Formula & Symmetry & System & Method & Remark & Result & observed \\
\hline
Fr2MoOI5 & I4mm & -3% uniaxial strain along [110] & LAK & not the ground state & total magnetic moment per atom 0.11 Bohr magnetons per atom & - \\
cubic CdCaNaSb & F$\bar{4}$3m, cubic & in the unit cell of NaCaCdBi & r²SCAN & - & computed direct gap E$_{g}$,dir 0.245 eV & - \\
monoclinic Ga$_{2}$Ag$_{2}$S$_{3}$Te & C2, monoclinic & - & HSE06 & - & computed bandgap 1.90 eV & - \\
orthorhombic GeSi$_{2}$ & Imma, orthorhombic & under biaxial strain of -3% in the (001) plane & LDA & - & volume per atom 19.8 Å³/atom & - \\
cubic Sc$_{2}$SrSe$_{4}$ & Fd$\bar{3}$m, cubic & - & PET-OMAD-S (machine-learned potential) & without LO-TO splitting & highest optical phonon frequency at Γ 260 cm^-1 & - \\
hexagonal SnPdLa & P6$_{3}$/mmc, hexagonal & - & r²SCAN & - & volume per atom 25.2 Å³/atom & - \\
monoclinic Cu$_{4}$MnMgSi$_{2}$S$_{8}$ & Pm, monoclinic & - & mBJ & - & total magnetic moment per atom 0.31 Bohr magnetons per atom & - \\
cubic WZnSrBaO$_{6}$ & F$\bar{4}$3m, cubic & - & r2SCAN0+SOC & - & computed bandgap 5.53 eV & WZnSrBaO6 (Fm-3m): band gap 3.5 eV (powder, 295 K, diffuse reflectance) \\
rhombohedral AlLu2O6Y & R-3, #148 & - & LDA & - & E$_{form}$ -3.65 eV/atom & - \\
rhombohedral VTaNb$_{2}$C$_{4}$ & R$\bar{3}$m, rhombohedral & - & MACE-MPA-0 (machine-learned potential) & - & volume per atom 10.8 Å³/atom & - \\
hexagonal Cu$_{2}$ZrYGe$_{2}$ & P$\bar{6}$m2, hexagonal & - & PBEsol & without LO-TO splitting & highest optical phonon frequency at Γ 257 cm^-1 & - \\
stannite Cu2HgGeS4 & I-42m & - & r²SCAN & - & a-axis lattice constant 5.507 Å; length of lattice vector c 10.49 Å; volumetric mass density 5.515 g cm⁻³; mean distance to the closest neighbouring atom 2.304 Å; shortest bond length from S to its first coordination sphere 2.254 Å; longest S–neighbour distance in the first coordination sphere 2.567 Å & a = 5.49 Å, density 5.53 g/cm³ (stannite, 300 K, X-ray) \\
monoclinic GaIn$_{3}$P$_{2}$Sb$_{2}$ & C2, monoclinic & - & r²SCAN & - & volume per atom 28.5 Å³/atom & - \\
cubic ZnCd$_{3}$O$_{4}$ & P$\bar{4}$3m, cubic & under biaxial strain of -0.5% in the (110) plane & HSE06 & without LO-TO splitting & highest optical phonon frequency at Γ 514 cm^-1 & - \\
trigonal GaB$_{2}$P$_{3}$ & P3m1, trigonal & under biaxial strain of -1.6% in the (0001) plane & LDA & - & energy difference ΔE with respect to the unstrained lattice 5.571 meV per atom & - \\
Cu3Zn2Sb & P-3m1 & - & LDA & - & E$_{form}$ 0.09 eV/atom & - \\
hexagonal SnAgMg & P6$_{3}$/mmc, hexagonal & - & PBEsol & - & direction-averaged Drude plasma frequency 7.021 eV; in-plane Drude plasma frequency 6.386 eV; c-axis Drude plasma frequency 8.145 eV; product of resistivity and electron mean free path, averaged over directions 10.40 10⁻¹⁶ Ω m²; bulk resistivity × MFP, basal plane 11.86 10⁻¹⁶ Ω m²; c-axis resistivity scaling figure of merit (ρ$_{0λ}$) 8.342 10⁻¹⁶ Ω m² & - \\
cubic Sn$_{5}$Ni$_{4}$Ge$_{3}$ & P$\bar{4}$3m, cubic & +2.4% [001] uniaxial strain & PBEsol & doubtful & density of states within about 0.4 eV of the Fermi energy 0.387 states/eV per atom & - \\
tetragonal AlGaRb$_{2}$O$_{4}$ & I$\bar{4}$, tetragonal & - & TM & - & E$_{form}$ -2.25 eV/atom & - \\
cubic Pd$_{2}$ScY & Fm$\bar{3}$m, cubic & in the unit cell of YScCu$_{2}$ & r²SCAN & - & bulk resistivity at room temperature 11.1 micro-ohm cm & - \\
orthorhombic AgPdO$_{2}$ & Pmmm, orthorhombic & - & LDA & - & volume per atom 12.9 Å³/atom & - \\
monoclinic OsHBr$_{6}$ & C2/m, monoclinic & at p = 2 GPa & r2SCAN+D3(BJ) & - & longest Os–neighbour distance in the first coordination sphere 2.505 Å; ΔV/V -10.15 % & - \\
Föppl-structure lithium peroxide & - & -0.5% [11$\bar{2}$0] uniaxial strain & HSE06 & - & computed bandgap 4.22 eV & unstrained LiO (P63/mmc): optical gap 3.0 eV (powder, 295 K, UV/Vis diffuse reflectance) \\
BaZnGa2Al & I-4m2 & - & PBEsol & - & bulk resistivity at room temperature 22.1 micro-ohm cm & - \\